## tetragonal Ti₂SiAs₃ (#115), Hf_Ti, substituted fraction x = 1/8
r2SCAN results
unit-cell edge length a: 3.537 Å
c-axis length: 7.865 Å
average nearest-neighbor distance at the 9-coordinate dopant site: 2.756 Å
volume change per atom: 1.626 %

## orthorhombic perovskite ScVO₃
r2SCAN results
unit-cell edge length a: 5.458 Å
lattice parameter b: 7.401 Å
c-axis length: 5.040 Å
calculated density: 4.694 g/cc
average nearest-neighbor distance ⟨dNN⟩: 1.984 Å
mean interatomic distance between vanadium and its 6 nearest neighbouring atoms: 1.998 Å
experimental value: a = 5.401, b = 7.501, c = 5.071 Å (295 K, on the paper's own axes)

## monoclinic In₃Au₂Sb₅ (#12)
r2SCAN results
unit-cell edge length a: 14.02 Å
lattice parameter b: 4.151 Å
c-axis length: 10.38 Å
calculated density: 8.556 g/cc
average nearest-neighbor distance ⟨dNN⟩: 2.878 Å
conventional unit-cell parameter β: 120.0 deg

## orthorhombic PbZrO₃ (#74), Cu_Pb, substituted fraction x = 1/8
r2SCAN results
unit-cell edge length a: 5.854 Å
lattice parameter b: 8.143 Å
c-axis length: 5.823 Å
average nearest-neighbor distance at the 5-coordinate dopant site: 2.353 Å
volume change per atom: -1.929 %